{"formula": "tetragonal MgCo2B2", "sg": "#139", "case": "NM calculation", "xc": "r²SCAN", "cell volume per atom [A^3/atom]": 9.6}
{"formula": "monoclinic HfW2O8", "sg": "#13", "xc": "HSE", "cell volume per atom [A^3/atom]": 12.6}
{"formula": "KAsO2NH", "sg": "R-3", "xc": "r²SCAN", "cell volume per atom [A^3/atom]": 14.4}
{"formula": "Ba2In2O5", "sg": "Pbam", "xc": "HSE", "cell volume per atom [A^3/atom]": 16.3, "experiment": "Ba2In2O5 (Ima2): volume = 16.97 Å³/atom (diffraction)"}